According to HSE06@PBE, GaAlSb2 in No. 160 (under uniaxial strain of -2.25% in the [0001] direction) has a theoretical minimum direct band gap of 0.605 eV.
At the PET-MAD-S 1.6 (machine-learned potential) level, LiAlS2 in No. 156 shows a frequency of the lowest Γ-point optical mode (negative values denote imaginary frequencies) of 91.26 1/cm.
At the DFT-r2SCAN level, CaZnO2 in No. 156 (biaxially strained by -4.5% in the (11-20) plane) shows a direction-averaged optical dielectric constant of 3.841 and a long-wavelength index of refraction (isotropic average) of 1.960.
At the AM05 level, rock-salt TiN in Fm-3m (+1.5% biaxial strain in the (001) plane) shows a volume of 9.6 Å³ per atom. Measurements on unstrained TiN (Fm-3m) find a volume of 9.49 Å³/atom (diffraction).